Simulation summary

1. ZrNbSi₂ (P2₁/m): PET-OMat-S (machine-learned potential) (remark: without LO-TO splitting) top optical phonon 417 cm⁻¹
2. Ga₃Sb₃Te₄Se₂ (P1̄): PET-OMAD-S (machine-learned potential) lowest optical phonon at the zone centre (negative if imaginary) 30.32 cm⁻¹
3. HoCo₃B₂ (P6/mmm), +3% uniaxial strain along [11-20], other dimensions held: GGA-PBEsol mean distance to the nearest neighbour 2.196 Å, shortest distance from B to its first shell of neighbours 2.058 Å, longest distance from B to its first shell of neighbours 2.079 Å
4. Sr₃SbBr₃ (Pm3̄m): r²SCAN hole mass (harmonic mean over directions) 0.374 m_e
5. Ba₂ZnSbO₆ (Fm3̄m): r2SCAN+D3(BJ) volume 13.6 Å³ per atom
6. Sr₂CuO₃ (Immm): HSE12 (remark: without LO-TO splitting) top optical phonon 523 cm⁻¹
7. Cu₂AuIn (P4/mmm): r²SCAN (remark: without LO-TO splitting) top optical phonon 186 cm⁻¹
8. epsilon-TiO: r²SCAN lowest optical phonon at the zone centre (negative if imaginary) 254.6 cm⁻¹
9. In₃Al₂P₃As₂ (Imm2), +2% biaxial strain in the (001) plane, other dimensions held: WC energy relative to the unstrained cell 8.999 meV/atom, mean in-plane stress, positive in tension 2.789 GPa
10. MgIn₂HfO₆ (R3), -3% uniaxial strain along [11-20]: GGA-PBEsol lowest optical phonon at the zone centre (negative if imaginary) 118.1 cm⁻¹
11. TlTaF₆ (R3̄m): QSGW calculated smallest direct gap 10.35 eV
12. Ti₄Cd₃ (P6/mmm): HSE (remark: doubtful) volume 18.5 Å³ per atom
13. CaMgAu₂ (P4/mmm), +3.6% shear strain between [100] and [001]: GGA-PBEsol lowest optical phonon at the zone centre (negative if imaginary) 62.04 cm⁻¹
14. SrCaIn2Sn8 (C2/m): GGA-PBEsol volume 27.6 Å³ per atom
15. Ti₃GaB (Cmcm): HSE volume 14.7 Å³ per atom
16. LiInS₂ (P4̄m2): PBEsol+D3(BJ) volume 21.5 Å³ per atom [measured: LiInS2 (Pna21): volume = 22.43 Å³/atom (diffraction)]
17. MgSn2 (P-62m), on the lattice of MgIn2: GGA-PBEsol Drude plasma energy (mean over directions) 8.043 eV, Drude plasma energy (in the basal plane) 8.059 eV, Drude plasma energy (along c) 8.012 eV, resistivity times mean free path, ρλ (mean over directions) 8.299 10⁻¹⁶ Ω m², resistivity times mean free path, ρλ (in the basal plane) 8.621 10⁻¹⁶ Ω m², resistivity times mean free path, ρλ (along c) 7.722 10⁻¹⁶ Ω m²
18. TiNiGa (I4mm): MACE-MPA-0 (machine-learned potential) shear modulus (Hill average) 51.96 GPa, Young's modulus (Hill average) 138.6 GPa, elastic constant C11 166.0 GPa, elastic constant C12 118.5 GPa, elastic constant C13 123.4 GPa, elastic constant C33 194.9 GPa
19. V₂In (I4/mmm), +3% uniaxial strain along [001]: r²SCAN resistivity times mean free path, ρλ (in the basal plane) 8.996 10⁻¹⁶ Ω m², resistivity times mean free path, ρλ (along c) 54.76 10⁻¹⁶ Ω m², energy relative to the unstrained cell 6.747 meV/atom, uniaxial stress, positive in tension 4.543 GPa
20. Y4AsP2Se (P2/m), +1.5% biaxial strain in the (001) plane: r2SCAN+SOC volume 24.0 Å³ per atom
21. YSc₂In₂N₅ (C2/m): GGA-PBEsol energy of formation -1.12 eV per atom
22. Mg₂Cd₂SeTe₃ (Amm2): TASK mean electron mass 0.21 electron masses
23. CaSbO₂Cl (P2₁/m), +1% biaxial strain in the (001) plane: evGW@r2SCAN calculated smallest direct gap 6.087 eV
24. Pb₃SnS₃Se (R3m): HSE (remark: doubtful: the cell may not be fully relaxed) calculated band gap 0.54 eV